Relaxed structures from a DFT study of B on O's site in ZrO2 (Pca21)

They can include metastable forms and reference structures, such as a clean host or a free molecule. Learned potentials proposed many of the starting structures, and made any amorphous part.

A periodic cell (BO63Zr32, atomic moments summing to 0.7 μB), relaxed in r2SCAN with forces of up to 0.22 eV/Å left:
96
Lattice="10.5722 0 0 5.2861 -10.1442 0 5.2861 0 -10.1948" pbc="T T T"
Zr 10.747 -8.946 -10.157
Zr 13.359 -6.228 -10.151
Zr 10.734 -3.855 -10.167
Zr 13.365 -1.2 -10.157
O 17.278 -5.253 -9.013
O 14.651 -4.875 -8.952
O 19.931 -9.956 -8.916
O 14.63 -9.928 -8.945
O 9.344 -4.84 -8.91
O 6.712 -0.183 -8.921
O 12 -0.152 -8.929
O 11.991 -5.241 -8.806
O 16.593 -7.939 -8.404
O 8.641 -7.226 -8.351
O 5.988 -2.889 -8.421
O 11.3 -2.827 -8.405
O 8.635 -2.167 -8.394
O 11.286 -7.943 -8.323
O 13.934 -7.241 -8.344
O 13.902 -2.174 -8.316
Zr 13.046 -8.945 -7.654
Zr 18.365 -8.936 -7.656
Zr 15.735 -6.221 -7.724
Zr 7.759 -3.877 -7.697
Zr 5.114 -1.207 -7.663
Zr 10.41 -1.136 -7.708
Zr 10.421 -6.194 -7.562
Zr 13.011 -3.9 -7.504
O 9.172 -9.947 -6.379
O 14.455 -9.911 -6.397
O 6.529 -5.276 -6.407
O 9.054 -4.854 -6.351
O 14.552 -4.875 -6.385
O 6.501 -0.218 -6.383
O 11.816 -0.2 -6.389
O 15.291 -7.321 -5.908
O 7.207 -2.865 -5.851
O 9.808 -2.068 -5.918
O 7.261 -8.005 -5.802
O 9.857 -7.262 -5.763
B 11.79 -5.351 -5.837
O 4.561 -2.198 -5.816
O 12.591 -8.098 -5.716
O 12.443 -2.842 -5.747
Zr 10.743 -8.962 -5.106
Zr 16.055 -9.024 -5.111
Zr 13.639 -6.405 -5.139
Zr 8.065 -6.273 -5.112
Zr 5.478 -3.887 -5.123
Zr 13.395 -1.166 -5.121
Zr 8.056 -1.123 -5.147
Zr 10.485 -3.691 -5.012
O 11.908 -5.281 -4.362
O 9.346 -9.955 -3.821
O 14.616 -9.965 -3.825
O 6.689 -5.273 -3.815
O 9.293 -4.927 -3.791
O 14.643 -4.896 -3.821
O 6.695 -0.212 -3.806
O 11.976 -0.231 -3.814
O 8.702 -2.272 -3.397
O 5.969 -7.974 -3.271
O 8.586 -7.288 -3.255
O 5.997 -2.883 -3.274
O 3.349 -2.183 -3.258
O 11.267 -7.972 -3.241
O 13.923 -7.243 -3.179
O 11.263 -2.932 -3.169
Zr 10.325 -6.32 -2.56
Zr 7.745 -3.889 -2.552
Zr 13.077 -3.884 -2.617
Zr 5.123 -1.177 -2.55
Zr 7.743 -8.981 -2.541
Zr 13.043 -8.969 -2.541
Zr 5.144 -6.257 -2.514
Zr 10.388 -1.173 -2.526
O 11.803 -5.276 -1.471
O 9.135 -9.96 -1.281
O 14.419 -9.975 -1.268
O 3.864 -4.866 -1.281
O 9.131 -4.887 -1.271
O 1.2 -0.186 -1.262
O 6.496 -0.179 -1.268
O 6.504 -5.255 -1.218
O 7.224 -2.862 -0.755
O 7.227 -7.951 -0.701
O 12.518 -7.95 -0.716
O 4.602 -7.249 -0.689
O 9.848 -7.242 -0.72
O 1.962 -2.911 -0.749
O 4.588 -2.174 -0.716
O 9.851 -2.192 -0.719
Zr 10.736 -3.908 -0.083
Zr 10.743 -8.947 -0.011
Zr 13.413 -6.258 -0.023
Zr 2.793 -1.194 -0.017

A periodic cell (BO127Zr64, atomic moments summing to 0.7 μB), relaxed in r2SCAN:
192
Lattice="0 10.1442 10.1948 0 10.1442 -10.1948 -10.5722 10.1442 0" pbc="T T T"
O -1.212 10.337 -8.918
O -3.861 15.028 -8.912
O -6.508 15.41 -8.925
O -9.137 20.106 -8.91
O -7.224 18.1 -8.379
O -1.888 13.063 -8.306
Zr -0.148 8.951 -7.673
Zr -2.775 11.351 -7.664
Zr -5.45 14.042 -7.661
Zr -8.094 16.395 -7.675
O -1.363 10.398 -6.361
O -4.118 15.038 -6.359
O -6.729 15.392 -6.378
O -1.545 15.376 -6.382
O -9.329 20.008 -6.377
O -0.714 7.954 -5.838
O -3.253 12.337 -5.805
O -5.975 13.017 -5.824
O -8.632 17.379 -5.822
O -3.36 17.409 -5.81
O -5.997 18.078 -5.848
O -8.465 22.194 -5.643
O -0.309 13.263 -5.539
Zr -2.464 8.971 -5.12
Zr -5.112 11.324 -5.104
Zr -7.765 14.027 -5.108
Zr -2.544 14.082 -5.071
Zr -10.411 16.392 -5.113
Zr -5.144 16.407 -5.104
Zr -7.746 19.086 -5.124
Zr -10.33 21.38 -5.063
O -9.339 24.958 -4.16
O -1.216 5.251 -3.826
O -3.861 9.942 -3.829
O -6.502 10.322 -3.839
O -1.216 10.308 -3.821
O -9.152 15.009 -3.826
O -3.889 15.024 -3.814
O -6.51 15.39 -3.825
O -1.298 15.402 -3.801
O -9.157 20.041 -3.815
O -3.849 20.088 -3.812
O -6.5 20.46 -3.818
O -1.942 7.944 -3.297
O -4.585 12.326 -3.284
O -7.222 13.017 -3.275
O -1.96 13.006 -3.277
O -9.874 17.38 -3.279
O -4.575 17.406 -3.264
O -7.207 18.079 -3.289
O -1.89 18.073 -3.327
O -9.884 22.388 -3.169
O -7.21 23.165 -3.155
Zr -2.799 6.247 -2.559
Zr -0.168 8.939 -2.552
Zr -5.444 8.956 -2.558
Zr -2.812 11.305 -2.559
Zr -0.229 13.975 -2.574
Zr -8.091 16.392 -2.567
Zr -2.812 16.413 -2.552
Zr -0.159 3.889 -2.546
Zr -8.098 11.326 -2.546
Zr -5.462 14.023 -2.545
Zr -5.449 19.099 -2.536
Zr -8.091 21.434 -2.537
O -9.332 25.154 -1.42
O -1.424 5.248 -1.281
O -4.072 9.963 -1.284
O -6.711 10.332 -1.284
O -1.424 10.33 -1.283
O -4.071 15.031 -1.272
O -6.715 15.402 -1.277
O -1.424 15.394 -1.274
O -9.352 20.081 -1.265
O -4.064 20.108 -1.268
O -6.71 20.469 -1.253
O -9.347 15.022 -1.244
O -0.73 7.946 -0.755
O -8.627 17.414 -0.769
O -0.694 2.889 -0.701
O -3.358 7.269 -0.745
O -5.985 7.97 -0.719
O -8.624 12.339 -0.707
O -3.348 12.338 -0.744
O -6 13.035 -0.72
O -0.706 13.041 -0.714
O -3.343 17.417 -0.729
O -5.994 18.101 -0.713
O -0.703 18.09 -0.72
O -8.611 22.46 -0.694
O -3.325 22.479 -0.7
O -5.953 23.194 -0.679
O -8.606 27.526 -0.743
Zr -10.397 26.519 -0.059
Zr -2.454 3.897 0.026
Zr -5.123 6.26 -0.013
Zr -7.768 8.962 -0.01
Zr -2.492 8.965 -0.019
Zr -5.124 11.333 -0.014
Zr -10.383 11.36 0.047
Zr -7.763 14.048 0.02
Zr -2.49 14.038 -0.004
Zr -10.397 16.435 -0.011
Zr -5.129 16.399 -0.006
Zr -7.779 19.09 0.021
Zr -2.476 19.112 -0.002
Zr -10.392 21.482 -0.019
Zr -5.11 21.469 0.011
Zr -7.749 24.174 -0.032
O -1.226 10.363 1.25
O -9.149 25.17 1.212
O -1.224 5.342 1.261
O -3.87 9.965 1.262
O -6.506 10.335 1.261
O -3.85 15.045 1.275
O -6.489 15.4 1.265
O -1.21 15.425 1.263
O -3.851 20.107 1.275
O -9.132 20.156 1.269
O -6.486 20.475 1.288
O -9.127 15.046 1.356
O -9.828 17.516 1.714
O -4.59 7.259 1.81
O -1.954 7.987 1.795
O -4.553 12.351 1.783
O -7.204 13.021 1.838
O -1.938 13.05 1.829
O -4.581 17.41 1.822
O -1.944 18.118 1.839
O -9.868 22.488 1.834
O -4.556 22.48 1.845
O -7.219 23.18 1.821
O -9.86 27.546 1.788
O -9.835 12.345 1.912
O -7.236 18.114 1.851
Zr -2.822 6.286 2.532
Zr -5.448 8.967 2.518
Zr -0.169 9.004 2.498
Zr -2.798 11.343 2.525
Zr -5.429 14.044 2.507
Zr -0.163 14.041 2.529
Zr -2.8 16.412 2.547
Zr -5.438 19.108 2.548
Zr -8.078 21.484 2.545
Zr -0.107 4.045 2.574
Zr -8.077 11.325 2.569
Zr -8.117 16.439 2.636
O -4.032 9.935 3.807
O -6.653 10.277 3.803
O -1.404 10.395 3.81
O -4.071 15.029 3.824
O -6.726 15.349 3.833
O -1.431 15.407 3.821
O -9.338 20.08 3.825
O -4.042 20.114 3.821
O -6.697 20.47 3.826
O -9.355 25.169 3.798
O -0.772 8.022 4.256
O -5.891 12.932 4.288
O -3.314 12.309 4.38
O -0.685 13.048 4.385
O -3.367 17.416 4.374
O -6.021 18.075 4.364
O -8.625 22.465 4.381
O -8.662 17.335 4.455
B -9.77 14.319 4.69
Zr -2.47 8.985 5.064
Zr -5.081 11.262 5.094
Zr -7.556 13.855 5.114
Zr -2.474 14.022 5.09
Zr -5.128 16.391 5.094
Zr -10.556 16.491 5.085
Zr -7.772 19.106 5.086
Zr -10.408 21.475 5.087
O -1.21 10.326 6.369
O -3.865 15.02 6.373
O -6.53 15.403 6.391
O -9.148 20.08 6.383
O -4.571 12.329 6.925
O -1.927 13.025 6.93
O -4.593 17.39 6.922
O -7.223 18.11 6.938
O -9.867 22.467 6.934
O -9.85 17.355 6.988
Zr -8.083 16.411 7.608
Zr -0.153 8.959 7.654
Zr -2.792 11.329 7.652
Zr -5.417 14.031 7.673
O -1.415 10.324 8.922
O -4.05 15.029 8.933
O -6.696 15.421 8.92
O -9.354 20.107 8.942

A periodic cell (BO127Zr64, atomic moments summing to 0.7 μB), relaxed in r2SCAN:
192
Lattice="0 10.1442 10.1948 0 10.1442 -10.1948 -10.5722 10.1442 0" pbc="T T T"
O -1.213 10.331 -8.926
O -3.872 15.029 -8.919
O -6.513 15.41 -8.939
O -9.139 20.1 -8.921
O -7.223 18.1 -8.382
O -1.935 13.038 -8.341
Zr -0.152 8.948 -7.67
Zr -2.802 11.329 -7.651
Zr -5.458 14.039 -7.666
Zr -8.098 16.393 -7.692
O -1.418 10.325 -6.383
O -4.109 15.036 -6.372
O -6.724 15.41 -6.388
O -9.348 20.055 -6.383
O -1.531 15.416 -6.343
O -0.709 7.943 -5.839
O -3.371 12.322 -5.828
O -6.007 13.027 -5.835
O -0.727 13.007 -5.765
O -8.638 17.397 -5.847
O -3.361 17.424 -5.824
O -5.997 18.096 -5.835
O -8.542 22.329 -5.725
Zr -2.473 8.968 -5.116
Zr -5.138 11.324 -5.112
Zr -7.766 14.041 -5.113
Zr -2.528 14.021 -5.107
Zr -10.406 16.395 -5.116
Zr -5.138 16.405 -5.11
Zr -7.768 19.094 -5.117
Zr -10.388 21.452 -5.114
O -1.212 5.258 -3.823
O -3.872 9.944 -3.831
O -6.516 10.337 -3.821
O -1.219 10.324 -3.834
O -9.152 15.019 -3.82
O -3.888 15.026 -3.821
O -6.513 15.403 -3.828
O -1.278 15.367 -3.792
O -9.154 20.067 -3.818
O -3.856 20.09 -3.811
O -6.501 20.472 -3.82
O -1.866 18.03 -3.388
O -1.937 7.952 -3.284
O -4.599 12.324 -3.276
O -7.231 13.027 -3.278
O -1.982 13.006 -3.267
O -9.867 17.396 -3.284
O -4.574 17.414 -3.272
O -7.217 18.087 -3.28
O -9.87 22.454 -3.258
O -7.216 23.179 -3.185
Zr -2.793 6.252 -2.553
Zr -5.448 8.961 -2.562
Zr -0.163 8.952 -2.562
Zr -2.823 11.301 -2.561
Zr -5.465 14.026 -2.554
Zr -0.232 13.966 -2.584
Zr -8.098 16.399 -2.553
Zr -2.829 16.399 -2.56
Zr -8.093 21.445 -2.554
Zr -0.16 3.895 -2.54
Zr -8.099 11.336 -2.547
Zr -5.459 19.102 -2.54
O -9.332 25.154 -1.478
O -1.423 5.255 -1.263
O -4.076 9.958 -1.283
O -6.719 10.332 -1.278
O -1.426 10.328 -1.288
O -4.077 15.031 -1.276
O -6.721 15.403 -1.276
O -1.43 15.401 -1.278
O -9.358 20.096 -1.273
O -4.075 20.109 -1.271
O -6.722 20.469 -1.26
O -9.356 15.026 -1.227
O -8.605 27.519 -0.754
O -0.708 2.878 -0.715
O -3.351 7.265 -0.732
O -5.984 7.971 -0.721
O -0.71 7.95 -0.73
O -8.629 12.339 -0.703
O -3.352 12.335 -0.74
O -6.007 13.037 -0.714
O -0.712 13.035 -0.749
O -8.638 17.411 -0.738
O -3.353 17.421 -0.749
O -5.999 18.101 -0.714
O -0.713 18.095 -0.736
O -8.632 22.473 -0.724
O -3.343 22.484 -0.718
O -5.965 23.19 -0.699
Zr -7.751 24.176 -0.055
Zr -10.395 26.529 -0.085
Zr -2.463 3.892 0.023
Zr -5.124 6.263 -0.016
Zr -7.771 8.953 -0.017
Zr -2.487 8.961 -0.016
Zr -5.127 11.332 -0.015
Zr -10.396 11.35 0.03
Zr -2.488 14.037 -0.019
Zr -7.772 14.051 0.034
Zr -10.408 16.417 0.029
Zr -5.135 16.402 -0.008
Zr -7.773 19.083 0.029
Zr -2.487 19.11 -0.002
Zr -10.4 21.478 -0.026
Zr -5.123 21.466 0.006
O -1.226 10.361 1.245
O -9.154 25.169 1.183
O -1.229 5.296 1.3
O -3.867 9.96 1.265
O -6.505 10.335 1.267
O -3.846 15.046 1.259
O -6.498 15.4 1.26
O -1.205 15.422 1.251
O -9.144 20.136 1.264
O -3.86 20.104 1.275
O -6.499 20.472 1.284
O -9.153 15.038 1.388
O -4.59 7.262 1.811
O -1.942 7.978 1.805
O -4.548 12.35 1.78
O -1.932 13.052 1.814
O -4.57 17.402 1.819
O -9.848 17.46 1.798
O -1.938 18.11 1.819
O -9.87 22.488 1.812
O -4.582 22.477 1.827
O -7.231 23.184 1.8
O -9.861 27.546 1.768
O -9.852 12.334 1.877
O -7.201 13.032 1.853
O -7.23 18.1 1.873
Zr -2.823 6.271 2.531
Zr -5.456 8.962 2.523
Zr -0.16 9.011 2.492
Zr -2.799 11.348 2.518
Zr -0.156 14.048 2.514
Zr -5.399 14.064 2.488
Zr -2.779 16.403 2.533
Zr -5.457 19.088 2.549
Zr -8.087 21.492 2.54
Zr -0.159 3.931 2.629
Zr -8.082 11.323 2.551
Zr -8.134 16.382 2.682
O -4.049 9.944 3.805
O -6.684 10.302 3.816
O -1.416 10.4 3.801
O -4.008 15.007 3.811
O -6.583 15.407 3.814
O -1.403 15.414 3.813
O -9.356 20.125 3.813
O -4.069 20.094 3.824
O -6.709 20.489 3.821
O -9.343 25.175 3.786
O -0.76 8.078 4.277
O -5.857 12.948 4.279
O -3.301 12.3 4.388
O -0.684 13.056 4.369
B -9.354 14.931 4.355
O -3.348 17.408 4.36
O -8.705 17.451 4.435
O -6.008 18.1 4.396
O -8.638 22.484 4.373
Zr -2.497 9.009 5.056
Zr -5.081 11.266 5.094
Zr -7.501 13.879 5.059
Zr -2.462 14.026 5.081
Zr -5.083 16.4 5.076
Zr -7.775 19.133 5.079
Zr -10.417 21.488 5.085
Zr -0.088 6.453 5.183
O -9.24 14.997 5.84
O -1.232 10.332 6.366
O -3.85 15.027 6.369
O -6.495 15.39 6.368
O -9.164 20.09 6.379
O -4.574 12.334 6.913
O -1.927 13.031 6.929
O -4.582 17.397 6.929
O -7.23 18.112 6.934
O -9.872 22.473 6.934
O -9.87 17.365 7.01
Zr -8.063 16.407 7.571
Zr -0.167 8.988 7.655
Zr -2.803 11.343 7.65
Zr -5.413 14.036 7.665
O -1.428 10.319 8.913
O -4.055 15.033 8.928
O -6.7 15.427 8.899
O -9.36 20.106 8.933

A periodic cell (BO63Zr32, charge -1), relaxed in r2SCAN with forces of up to 0.24 eV/Å left:
96
Lattice="10.5722 0 0 5.2861 -10.1442 0 5.2861 0 -10.1948" pbc="T T T"
Zr 10.75 -8.948 -10.153
Zr 13.373 -6.225 -10.162
Zr 10.741 -3.867 -10.161
Zr 13.371 -1.213 -10.139
O 17.284 -5.255 -9.014
O 14.665 -4.895 -8.971
O 14.636 -9.931 -8.943
O 19.934 -9.948 -8.915
O 9.338 -4.825 -8.918
O 6.713 -0.193 -8.924
O 12.004 -0.152 -8.927
O 11.994 -5.249 -8.817
O 16.589 -7.943 -8.407
O 13.934 -7.247 -8.35
O 5.99 -2.9 -8.413
O 11.297 -2.829 -8.403
O 8.631 -2.16 -8.39
O 11.288 -7.966 -8.314
O 8.628 -7.229 -8.348
O 13.906 -2.162 -8.304
Zr 13.046 -8.952 -7.653
Zr 18.365 -8.933 -7.655
Zr 15.739 -6.223 -7.73
Zr 7.771 -3.882 -7.704
Zr 5.106 -1.218 -7.666
Zr 10.414 -1.139 -7.699
Zr 10.451 -6.194 -7.533
Zr 12.985 -3.935 -7.451
O 9.173 -9.948 -6.381
O 14.457 -9.913 -6.393
O 6.544 -5.283 -6.415
O 9.058 -4.857 -6.366
O 14.593 -4.864 -6.407
O 6.508 -0.234 -6.384
O 11.805 -0.178 -6.388
O 15.277 -7.313 -5.916
B 11.791 -5.359 -5.885
O 9.8 -2.076 -5.915
O 7.244 -8 -5.798
O 7.215 -2.875 -5.838
O 4.571 -2.188 -5.8
O 12.595 -8.123 -5.705
O 9.817 -7.302 -5.74
O 12.438 -2.765 -5.748
Zr 13.609 -6.371 -5.164
Zr 10.755 -8.964 -5.105
Zr 16.042 -9.009 -5.112
Zr 8.068 -6.27 -5.118
Zr 5.487 -3.886 -5.133
Zr 10.53 -3.719 -5.063
Zr 8.061 -1.128 -5.146
Zr 13.396 -1.14 -5.111
O 11.882 -5.312 -4.311
O 14.615 -9.962 -3.823
O 9.347 -9.939 -3.807
O 6.675 -5.275 -3.821
O 9.282 -4.906 -3.816
O 14.627 -4.884 -3.84
O 6.693 -0.224 -3.799
O 11.974 -0.218 -3.81
O 8.675 -2.242 -3.358
O 5.967 -7.969 -3.264
O 5.985 -2.889 -3.267
O 11.263 -7.983 -3.229
O 8.58 -7.265 -3.237
O 13.919 -7.239 -3.191
O 11.25 -2.937 -3.178
O 3.34 -2.176 -3.244
Zr 10.346 -6.293 -2.602
Zr 7.744 -3.888 -2.563
Zr 13.06 -3.892 -2.637
Zr 7.746 -8.971 -2.535
Zr 13.043 -8.964 -2.541
Zr 5.131 -6.249 -2.527
Zr 5.12 -1.177 -2.545
Zr 10.386 -1.18 -2.526
O 11.805 -5.277 -1.463
O 9.13 -9.964 -1.275
O 14.414 -9.979 -1.264
O 3.866 -4.869 -1.293
O 9.141 -4.88 -1.291
O 1.197 -0.184 -1.263
O 6.49 -0.176 -1.264
O 6.51 -5.26 -1.227
O 1.961 -2.912 -0.753
O 7.229 -2.867 -0.755
O 7.235 -7.957 -0.689
O 12.528 -7.95 -0.71
O 4.609 -7.252 -0.697
O 9.858 -7.238 -0.733
O 4.595 -2.178 -0.707
O 9.862 -2.19 -0.709
Zr 10.739 -3.914 -0.084
Zr 10.74 -8.938 -0.015
Zr 13.428 -6.259 -0.014
Zr 2.793 -1.2 -0.017

A periodic cell (BO63Zr32, net moment 1 μB), relaxed in HSE06 with forces of up to 0.13 eV/Å left:
96
Lattice="10.5722 0 0 5.2861 -10.1442 0 5.2861 0 -10.1948" pbc="T T T"
Zr 16.032 -8.946 -10.192
Zr 10.734 -3.85 -10.156
Zr 10.752 -8.944 -10.146
Zr 13.357 -6.233 -10.138
Zr 13.37 -1.203 -10.15
O 17.293 -5.242 -9.009
O 14.671 -4.899 -8.956
O 19.946 -9.97 -8.915
O 14.647 -9.946 -8.94
O 9.355 -4.851 -8.907
O 6.728 -0.169 -8.919
O 12.015 -0.142 -8.925
O 12.002 -5.226 -8.803
O 16.603 -7.928 -8.412
O 13.943 -7.255 -8.355
O 8.653 -7.245 -8.363
O 5.998 -2.878 -8.433
O 11.308 -2.813 -8.417
O 8.644 -2.183 -8.408
O 11.297 -7.931 -8.335
O 13.918 -2.187 -8.336
Zr 15.736 -6.226 -7.713
Zr 7.758 -3.876 -7.686
Zr 5.115 -1.212 -7.655
Zr 10.409 -1.142 -7.693
Zr 13.045 -8.943 -7.642
Zr 18.365 -8.936 -7.646
Zr 10.421 -6.194 -7.562
Zr 13.014 -3.893 -7.504
O 9.159 -9.964 -6.377
O 14.441 -9.928 -6.392
O 6.517 -5.263 -6.404
O 9.047 -4.869 -6.351
O 14.542 -4.883 -6.386
O 6.492 -0.208 -6.378
O 11.8 -0.181 -6.385
O 15.272 -7.328 -5.91
O 7.195 -2.856 -5.862
O 9.794 -2.089 -5.923
O 7.247 -7.986 -5.816
O 9.849 -7.277 -5.783
B 11.797 -5.341 -5.847
O 12.437 -2.824 -5.772
O 4.551 -2.211 -5.83
O 12.582 -8.085 -5.732
Zr 10.748 -8.959 -5.097
Zr 16.054 -9.015 -5.099
Zr 13.635 -6.4 -5.134
Zr 8.068 -6.273 -5.104
Zr 5.475 -3.887 -5.117
Zr 13.394 -1.168 -5.112
Zr 8.056 -1.129 -5.137
Zr 10.485 -3.69 -4.999
O 11.927 -5.261 -4.374
O 9.36 -9.969 -3.821
O 14.629 -9.98 -3.823
O 6.701 -5.258 -3.812
O 9.306 -4.939 -3.783
O 14.651 -4.904 -3.813
O 6.709 -0.196 -3.801
O 11.989 -0.212 -3.813
O 8.707 -2.282 -3.402
O 5.981 -7.959 -3.279
O 11.272 -7.954 -3.252
O 8.594 -7.302 -3.267
O 6.006 -2.868 -3.288
O 3.36 -2.195 -3.272
O 13.935 -7.262 -3.196
O 11.28 -2.911 -3.185
Zr 13.079 -3.872 -2.595
Zr 7.739 -8.978 -2.53
Zr 13.04 -8.962 -2.532
Zr 5.137 -6.26 -2.509
Zr 10.313 -6.33 -2.535
Zr 7.742 -3.885 -2.543
Zr 5.124 -1.178 -2.543
Zr 10.385 -1.172 -2.518
O 11.783 -5.254 -1.475
O 9.12 -9.975 -1.279
O 14.402 -9.991 -1.267
O 3.849 -4.886 -1.274
O 9.113 -4.901 -1.262
O 1.187 -0.173 -1.259
O 6.479 -0.162 -1.265
O 6.49 -5.242 -1.214
O 1.953 -2.897 -0.758
O 7.215 -2.848 -0.766
O 7.216 -7.938 -0.712
O 12.506 -7.936 -0.726
O 4.592 -7.265 -0.703
O 9.833 -7.261 -0.723
O 4.578 -2.189 -0.731
O 9.844 -2.209 -0.736
Zr 10.738 -3.907 -0.071
Zr 13.418 -6.266 -0.008
Zr 2.798 -1.195 -0.005

A periodic cell (BO63Zr32, net moment 1 μB), relaxed in DD-RSH-CAM with forces of up to 0.36 eV/Å left:
96
Lattice="10.5722 0 0 5.2861 -10.1442 0 5.2861 0 -10.1948" pbc="T T T"
Zr 16.032 -8.944 -10.175
Zr 18.707 -6.277 -10.179
Zr 8.082 -1.2 -10.183
Zr 10.755 -8.933 -10.123
Zr 13.351 -6.238 -10.12
Zr 10.731 -3.844 -10.142
Zr 13.367 -1.213 -10.138
O 17.316 -5.225 -9.001
O 14.696 -4.921 -8.95
O 14.678 -9.968 -8.931
O 19.974 -9.988 -8.907
O 9.38 -4.868 -8.896
O 6.754 -0.15 -8.906
O 12.043 -0.125 -8.916
O 12.024 -5.208 -8.793
O 6.013 -2.858 -8.458
O 11.317 -7.908 -8.351
O 16.62 -7.907 -8.431
O 8.673 -7.269 -8.385
O 13.958 -7.277 -8.373
O 11.327 -2.788 -8.445
O 8.664 -2.206 -8.432
O 13.936 -2.21 -8.364
Zr 15.741 -6.23 -7.703
Zr 7.764 -3.87 -7.673
Zr 10.418 -1.15 -7.676
Zr 13.055 -8.938 -7.623
Zr 18.367 -8.933 -7.629
Zr 5.119 -1.222 -7.639
Zr 10.422 -6.196 -7.545
Zr 13.017 -3.879 -7.491
O 9.135 -9.983 -6.371
O 14.421 -9.95 -6.382
O 6.496 -5.249 -6.398
O 14.53 -4.893 -6.378
O 6.469 -0.195 -6.365
O 11.778 -0.161 -6.377
O 9.022 -4.891 -6.343
O 15.255 -7.348 -5.929
O 7.178 -2.836 -5.891
O 4.535 -2.233 -5.853
O 9.773 -2.118 -5.946
O 7.229 -7.959 -5.839
O 9.829 -7.304 -5.807
B 11.783 -5.316 -5.839
O 12.42 -2.787 -5.809
O 12.57 -8.075 -5.749
Zr 10.746 -8.952 -5.08
Zr 16.054 -9.012 -5.087
Zr 13.634 -6.402 -5.126
Zr 8.065 -6.275 -5.091
Zr 5.476 -3.88 -5.107
Zr 13.391 -1.172 -5.098
Zr 8.054 -1.139 -5.127
Zr 10.479 -3.683 -4.977
O 11.956 -5.213 -4.377
O 9.387 -9.988 -3.813
O 14.654 -9.999 -3.817
O 6.717 -5.244 -3.805
O 9.327 -4.956 -3.773
O 14.676 -4.922 -3.803
O 6.734 -0.176 -3.792
O 12.014 -0.186 -3.801
O 8.722 -2.311 -3.433
O 5.992 -7.94 -3.3
O 11.286 -7.929 -3.273
O 8.607 -7.325 -3.29
O 6.021 -2.846 -3.31
O 3.375 -2.216 -3.3
O 13.952 -7.287 -3.214
O 11.298 -2.879 -3.213
Zr 13.076 -3.86 -2.577
Zr 7.739 -8.971 -2.511
Zr 13.039 -8.959 -2.515
Zr 5.14 -6.267 -2.492
Zr 10.303 -6.343 -2.511
Zr 7.746 -3.883 -2.536
Zr 5.127 -1.182 -2.532
Zr 10.384 -1.177 -2.506
O 11.745 -5.224 -1.476
O 9.09 -9.998 -1.27
O 14.374 -10.014 -1.262
O 3.818 -4.91 -1.267
O 9.081 -4.924 -1.252
O 6.449 -0.141 -1.257
O 6.462 -5.221 -1.206
O 1.156 -0.155 -1.249
O 1.942 -2.877 -0.779
O 7.197 -2.827 -0.79
O 4.56 -2.216 -0.759
O 9.827 -2.233 -0.762
O 7.201 -7.917 -0.732
O 12.489 -7.909 -0.748
O 4.576 -7.289 -0.719
O 9.815 -7.287 -0.741
Zr 10.731 -3.903 -0.062
